Calculations on InGa<sub>6</sub>P<sub>7</sub> [No. 160] (+1% biaxial strain in the (0001) plane) with DSH+SOC yield a computed smallest direct gap of 2.004 eV. Calculations on NbNiSi [P4/nmm] with DFT (r2SCAN) yield a computed band gap of 0.0 eV. Calculations on Sc<sub>2</sub>HfInC [No. 123] (+1.5% uniaxial strain along [110]) with vdW-DF-cx yield a volume of 18 Å³/atom. With DFT-PBEsol, we obtain for V<sub>5</sub>Pt [No. 65] an elastic Debye temperature of 414.1 K. Calculations on hafnia [No. 29] (-2% biaxial strain in the (100) plane) with SCAN+rVV10 yield a volume of 11 Å³/atom. As measured, unstrained HfO2 (P21/c) has a volume of 11.53 Å³/atom (diffraction). Calculations on Ti<sub>3</sub>V<sub>2</sub>CrN<sub>6</sub> [No. 12] with r²SCAN+rVV10 yield a magnetic moment of 0.4 μB/atom. Calculations on Ag<sub>2</sub>CrInO<sub>4</sub> [No. 12] with DFT-PBEsol (remark: not the ground state) yield a largest spin moment on one atom of 2.536 μB. With PET-OMAD-S (machine-learned potential), we obtain for WMo<sub>2</sub>Cr [No. 123] (remark: without LO-TO splitting) a highest zone-center phonon of 267 cm-1. With HSE06+D3(BJ), we obtain for ordered ZrS<sub>1.25</sub>Se<sub>0.75</sub> [No. 8] a computed smallest direct gap of 1.067 eV. Calculations on YGe<sub>3</sub> [No. 221] with DFT (r2SCAN) yield a density of states within about 0.2 eV of the Fermi level of 0.491 states/eV per atom, a Drude plasma energy (mean over directions) of 8.635 eV and a resistivity times mean free path, ρλ (mean over directions) of 7.439 10⁻¹⁶ Ω m². With DFT-PBEsol, we obtain for B19 WIr [Pmma] (+1.6% biaxial strain in the (001) plane, other dimensions held) a lowest optical phonon at the zone centre (negative if imaginary) of 86.31 cm⁻¹. Calculations on ScRuNiSn [F-43m] with WC yield a formation energy of -0.5 eV/atom. With PET-MAD-S 1.6 (machine-learned potential), we obtain for Rb<sub>2</sub>PtTe<sub>2</sub> [No. 71] a volume of 35 Å³/atom. With DFT-PBEsol, we obtain for Sn3SbO4F3 [R3] a hole mass (harmonic mean over directions) of 1.989 m_e, a shear modulus (Hill average) of 6.74 GPa, a Young's modulus (Hill average) of 17.81 GPa, an elastic constant C11 of 21.48 GPa and an elastic constant C12 of 5.89 GPa. Calculations on K<sub>5</sub>AuBi<sub>2</sub> [No. 166] with DFT-PBEsol yield a computed band gap of 0.3 eV. Calculations on Nb2Co [I4/mcm] with BEEF-vdW (remark: without LO-TO splitting) yield a highest zone-center phonon of 312 cm-1. With hybrid DFT (HSE06), we obtain for Y<sub>2</sub>ZrO<sub>3</sub> [No. 139] (remark: doubtful) a density of states within about 0.2 eV of the Fermi level of 0.206 states/eV per atom. With r²SCAN+rVV10, we obtain for AgIn<sub>2</sub>AsS<sub>2</sub> [No. 119] a formation energy of -0.5 eV/atom. Calculations on Co [R-3m] with DFT (LDA) yield a computed band gap of 0.0 eV. Experiment gives Co (P63/mmc) a band gap of 0 eV (a metal, no gap). Calculations on ZrSnO<sub>4</sub> [No. 65] with DFT (r2SCAN) yield a volume of 13 Å³/atom. With DFT (r2SCAN), we obtain for delafossite CuAlO2 [R-3m] a highest zone-centre vibration of the computed cell of 773.1 cm⁻¹. With DFT-PBEsol, we obtain for Ag3Ga [Pm-3m] (-0.8% biaxial strain in the (111) plane) a density of states within about 0.2 eV of the Fermi level of 0.307 states/eV per atom, a mean Fermi velocity of 11.47 10⁵ m/s, an energy relative to the unstrained cell of 1.298 meV/atom and a mean in-plane stress, positive in tension of -1.525 GPa. Calculations on CaPS2Br [C2/m] with PET-MAD-S 1.6+D3(BJ) (machine-learned potential) yield a formation energy of -1.2 eV/atom. Calculations on In<sub>3</sub>SbS<sub>2</sub> [No. 71] (at 0.5 GPa) with hybrid DFT (HSE06) yield a density of states within about 0.2 eV of the Fermi level of 0.203 states/eV per atom. With hybrid DFT (HSE06), we obtain for Ga<sub>4</sub>Al<sub>2</sub>PSb<sub>5</sub> [No. 156] a formation energy of -0.3 eV/atom. With optPBE-vdW, we obtain for Nb<sub>3</sub>Cr [No. 123] a volume of 17 Å³/atom. With PBEsol+SOC, we obtain for LiCuSe [P-6m2] a density of states within about 0.2 eV of the Fermi level of 0.034 states/eV per atom. Calculations on iron monoboride [No. 63] (-1.2% biaxial strain in the (001) plane) with PBEsol+DMFT yield a largest lasting moment of a d shell in the paramagnet of 0.937 μB, a largest instantaneous moment of a d shell of 1.901 μB and a mass enhancement of the quasiparticles of 2.655. With MACE-MPA-0 (machine-learned potential), we obtain for Pt<sub>3</sub>Mg<sub>2</sub>Cu [No. 164] a lowest optical phonon at the zone centre (negative if imaginary) of 42.05 cm⁻¹. With HLE16, we obtain for CdB<sub>2</sub>GeO<sub>6</sub> [No. 148] (remark: doubtful) a hole mass (harmonic mean over directions) of 2.419 m_e. With DFT-PBEsol, we obtain for LaYGaSi [No. 38] a lowest optical phonon at the zone centre (negative if imaginary) of 117.3 cm⁻¹, an electron-phonon coupling constant λ of 0.431 and an electrons' mean free path at 300 K of 3.220 nm. With RS-DDH, we obtain for AgNCO [No. 63] (+1.6% biaxial strain in the (010) plane) a computed smallest direct gap of 4.270 eV.